First-principles data

1. ordered In0.5GaAl0.5O3 (R3): DFT (PBE) mean electron mass 0.24 electron masses
2. intermetallic PtCu2Al3 (P4/mmm), in the NiCu2Al3 lattice: DFT (PBEsol) mean distance to the nearest neighbour 2.517 Å, mean distance from the Pt site to its 8 nearest neighbours 2.580 Å
3. wurtzite aluminium nitride: PET-OMAD-S+D3(BJ) (machine-learned potential) shear modulus (Hill average) 118.8 GPa, Young's modulus (Hill average) 298.1 GPa, energy relative to the zinc blende structure -22.99 meV/atom, Poisson's ratio (Hill average) 0.254, Vickers hardness (empirical estimate) 17.95 GPa, longitudinal speed of sound in a polycrystal 10.44 km/s [experimental value: shear modulus = 131 GPa (ceramic, average over several tests, plate impact tests), Young's modulus = 350 GPa (typical value), Poisson's ratio = 0.25 (ceramic, 298 K), Vickers hardness = 1225 kgf/mm² (298 K), longitudinal speed of sound = 10.7 km/s (ceramic, density 3.23 g/cm3)]
4. ordered ReSe1.5Te0.5 (P3m1), in the W2Se3Te lattice: r2SCAN meta-GGA calculated band gap 0.00 eV
5. BaMgTe2O7 (Ama2), uniaxially strained by -1.5% along [100]: DFT (PBEsol) mean electron mass 1.09 electron masses
6. intermetallic LaGaPb (P6_3/mmc), in the LaCuPb lattice: DFT (PBEsol) density of states within about 0.2 eV of the Fermi level 0.309 states/eV per atom
7. intermetallic SrGa2Zn2 (Imm2): DFT (PBE) density of states within about 0.2 eV of the Fermi level 0.354 states/eV per atom
8. ordered AlP0.25As0.5Sb0.25 (Pm), uniaxially strained by +2.4% along [001]: DFT-LDA calculated smallest direct gap 0.666 eV
9. ScInSe2Te, nanosheet: HSE06 hybrid DFT calculated smallest direct gap 1.519 eV
10. InGaPSb (Pm), +0.75% biaxial strain in the (001) plane: DFT (PBE) volume 28.4 Å³ per atom
11. Ta3WC4 (tantalum tungsten carbide) (Pm-3m): r²SCAN+D3(BJ)+SOC density of states within about 0.2 eV of the Fermi level 0.336 states/eV per atom, shear modulus (Hill average) 242.2 GPa, Young's modulus (Hill average) 592.6 GPa, elastic constant C11 822.9 GPa, elastic constant C12 124.0 GPa, elastic constant C44 188.8 GPa
12. HfZr2Se6 (I4/mmm): MACE-MPA-0 (machine-learned potential) lowest optical phonon at the zone centre (negative if imaginary) 30.93 cm⁻¹
13. Ti4CN3 (Pmmm), biaxially strained by +4.5% in the (001) plane: MACE-MPA-0 (machine-learned potential) energy relative to the unstrained cell 65.93 meV/atom, mean in-plane stress, positive in tension 22.24 GPa
14. BaRu2Bi2 (I4/mmm): DFT (PBE) resistivity times mean free path, ρλ (along c) 30.92 10⁻¹⁶ Ω m²
15. Sr2ZrMnO6 (strontium zirconium manganese oxide) (P4/mmm): SevenNet-0 (machine-learned potential) (remark: not the ground state) elastic constant C44 64.60 GPa
16. InCrO3 (indium chromium oxide) (R3c): HSE06 hybrid DFT largest spin moment on one atom 2.920 μB [experimental value: InCrO3 (Pnma): ordered moment = 2.5 μB (for Cr, at 1.5 K, by neutron diffraction, on a polycrystal)]
17. MoIr (P-3m1): PW91 density of states within about 0.2 eV of the Fermi level 0.948 states/eV per atom
18. LaOs3Si2 (lanthanum osmium silicide) (P6/mmm), uniaxially strained by +2% along [11-20]: DFT (PBEsol) volume 16.7 Å³ per atom
19. PtAu2CdZn4 (R-3m): MACE-MPA-0 (machine-learned potential) elastic constant C11 142.6 GPa, elastic constant C12 95.71 GPa, elastic constant C13 60.37 GPa, elastic constant C33 140.7 GPa, elastic constant C44 2.78 GPa
20. In2MnSnTe4 (indium manganese tin telluride) (I-42m), biaxially strained by +0.8% in the (001) plane: DFT-LDA largest spin moment on one atom 3.947 μB
21. α-nickel sulphide, under +2.4% shear between [11-20] and [1-100]: DFT (PBE) density of states within about 0.2 eV of the Fermi level 0.660 states/eV per atom, mean Fermi velocity 3.282 10⁵ m/s, energy relative to the unstrained cell 0.413 meV/atom, shear stress 0.461 GPa
22. wurtzite ZnS (P63mc), +2.4% shear strain between [11-20] and [1-100]: PBE0@PBE calculated band gap 3.90 eV [experimental value: unstrained ZnS (2H, P63mc): band gap = 3.91 eV (2 K, gap at Gamma)]
23. ScSnGeSbSe5 (P3m1), biaxially strained by +1% in the (0001) plane: rVV10 volume 26.5 Å³ per atom
24. Hf2ZrSiO8 (I-4m2): DFT (PBE) hole mass (harmonic mean over directions) 3.687 m_e
25. Al (Fm-3m), started as I4/mmm: r²SCAN+rVV10 density of states within about 0.2 eV of the Fermi level 0.345 states/eV per atom, mean Fermi velocity 15.35 10⁵ m/s, shear modulus (Hill average) 46.62 GPa, Young's modulus (Hill average) 120.0 GPa, elastic constant C11 147.7 GPa, elastic constant C12 67.40 GPa [experimental value: shear modulus = 25 GPa, Young's modulus = 72 GPa (fcc, 293 K), C11 = 108 GPa (fcc, single crystal, 298 K), C12 = 61.3 GPa (fcc)]
26. TiV3O8 (titanium vanadium oxide) (P2/m), biaxially strained by -0.5% in the (001) plane: SevenNet-0 (machine-learned potential) energy relative to the unstrained cell 0.350 meV/atom, mean in-plane stress, positive in tension -1.044 GPa
27. CdTiO3 (R3c): DFT (PBEsol) energy of formation -2.30 eV per atom [experimental value: CdTiO3 (hexagonal, R-3): formation enthalpy = -1186.6 kJ/mol (298 K)]
28. V2STe2 (P-6m2), ferromagnetic: DFT (PBEsol) net moment 0.24 μB per atom
29. HfSiC2 (P3m1), uniaxially strained by +1% along [0001]: AM05 hole mass (harmonic mean over directions) 0.748 m_e, energy relative to the unstrained cell 0.582 meV/atom, uniaxial stress, positive in tension 1.502 GPa
30. Ni2GeSi (Pmn21), +1.5% biaxial strain in the (001) plane: WC (remark: doubtful) density of states within about 0.2 eV of the Fermi level 0.296 states/eV per atom
31. HfRhGe (hafnium rhodium germanide) (P-62m), at a pressure of 2 GPa: LAK volume 16.7 Å³ per atom
32. ordered W0.5Mo0.5Se0.75Te1.25 (P3m1), biaxially strained by -1.6% in the (0001) plane: rev-vdW-DF2 volume 22.9 Å³ per atom